Calculated properties

| Compound | Space group | System | Method | Remark | Cell volume per atom [Å^3/atom] | measured |
|---|---|---|---|---|---|---|
| monoclinic Co4Pt3Mn2 | C2/m | -2.4% biaxial strain parallel to (001) | r2SCAN | doubtful | 13.3 | - |
| rhombohedral AlGa4NP4 | R3m | -1.5% biaxial strain parallel to (0001) | PET-OMat-S (machine-learned potential) | - | 18.3 | - |
| Xe | P63/mmc | at 4.5 GPa | PET-OMat-S+D3(BJ) (machine-learned potential) | - | 39.8 | - |
| NaSrSb | P63/mmc | +0.5% uniaxial strain along [1-100] | LDA | - | 30.0 | - |
| orthorhombic MnFe4PdPt2 | Pmmm | - | MACE-MPA-0 (machine-learned potential) | - | 13.7 | - |
| monoclinic CoPtBr6 | C2/m | collinear AFM, moments changing sign from one (010) plane to the next | rVV10 | - | 28.1 | - |
| Pb5S2SeTe2 | I4mm | at 2 GPa | PBEsol | - | 28.5 | - |
| tetragonal NaLaTi2O6 | P4/mmm | under 2.5 GPa | SevenNet-0 (machine-learned potential) | - | 11.8 | - |
| tetragonal Sc2Sb | P4/nmm | - | PET-MAD-S 1.6 (machine-learned potential) | - | 23.3 | volume = 23.09 Å³/atom (293 K, diffraction) |
| β-PbO | Pbcm | - | rev-vdW-DF2 | - | 19.6 | volume = 19.08 Å³/atom (diffraction) |
| CrFe3PtNi | Pmm2 | at 2.5 GPa | PBEsol | doubtful | 11.6 | - |
| NaCl-type SnSe | - | - | r2SCAN | - | 27.1 | volume = 27.27 Å³/atom (diffraction) |
| tetragonal ScTiFe2 | P4/mmm | - | r2SCAN | doubtful | 15.3 | - |
| trigonal Eu2CN2O2 | P-3m1 | - | SevenNet-0 (machine-learned potential) | - | 15.5 | - |
| monoclinic Ge7C3 | Cm | - | PET-OMAD-S (machine-learned potential) | - | 15.8 | - |
| Ta4Re3 | I4/mmm | - | PBEsol | - | 16.2 | - |
| tetragonal Ru12Al2Ge | I4/m | - | PBEsol | - | 13.5 | - |
| monoclinic Mg2ZnSnO4 | C2/m | - | PBEsol | doubtful: it relaxed to a cell whose proportions differ from the given one's by over 8% | 11.2 | - |
| 3R β-CuCNS | - | under uniaxial strain of -1.6% in the [11-20] direction | r2SCAN | - | 16.8 | unstrained CuCNS (Pbca): volume = 16.53 Å³/atom (diffraction) |
| MgSc2HfO | P4/mmm | - | r2SCAN | - | 17.7 | - |
| monoclinic FeOI | P2/c | - | LDA | - | 18.4 | - |
| tetragonal V2Co4PtGeSi4 | I4mm | under 10 GPa | PBEsol | - | 11.1 | - |
| monoclinic La4Ge2SSe | P2/m | - | r2SCAN | - | 29.4 | - |
| tetragonal Ca2LiZn3Al4 | P-4m2 | - | MACE-MPA-0 (machine-learned potential) | - | 19.9 | - |
| tetragonal V5Se4 | I4/m | - | PET-OMAD-S (machine-learned potential) | - | 15.3 | - |
| VNb2Mn3 | I4/mmm | - | MACE-MPA-0 (machine-learned potential) | - | 13.7 | - |
| trigonal CuGaOSe | P3m1 | under 2.5 GPa | r2SCAN | - | 16.5 | - |
| monoclinic NiWO4 | P2/c | under 4 GPa | r2SCAN | - | 10.4 | NiWO4 (P2/c) at ambient pressure: volume = 10.65 Å³/atom (diffraction) |
| rhombohedral SnSe2 | R-3m | under uniaxial strain of +3% in the [11-20] direction | rev-vdW-DF2 | - | 27.1 | unstrained SnSe2 (P-3m1): volume = 25.73 Å³/atom (diffraction) |
| rhombohedral PdPbI6 | R-3m | +1.5% biaxial strain parallel to (0001) | r2SCAN | - | 43.7 | - |
| rhombohedral SrIn | R-3m | R-3m before relaxation | PBEsol | - | 35.1 | - |
| BaVAsO6 | P312 | - | HSE06 | - | 13.7 | - |